Calculated properties

crystal, space group, theory, net moment [μB per atom], measured
Hg1 S2 Sr1, "R3̄m, rhombohedral", HSEsol, 0.00, -
Fe4CoGe2, R-3m, r²SCAN, 1.59, -
La3 Ni4 O2 P4, "I4/mmm, tetragonal", r²SCAN, 0.00, -
quaternary Heusler MnCoNiSn, "F4̄3m, cubic", r²SCAN+rVV10, 1.49, "saturation moment per atom 1.2 μB (5 K, magnetisation isotherm to 50 kOe)"
Ga5 Np1 Rh1, "P4/mmm, tetragonal", r²SCAN+rVV10, 0.00, -
Na2 S2 Zn1, "Ibam, orthorhombic", r²SCAN+rVV10, 0.00, -
inverse trirutile Cr₂WO₆, -, r²SCAN, 0.00, -
Pb2 Se4 Si1, "P2₁/c, monoclinic", r²SCAN, 0.00, -
moncheite (PtTe₂), -, r²SCAN, 0.00, -
Ni2ZnSi2, P-3m1, r²SCAN, 0.00, -
K2PbTe2, Cmc21, r²SCAN+rVV10, 0.00, -
zinc-blende AlAs, "F4̄3m, cubic", HSE06, 0.00, -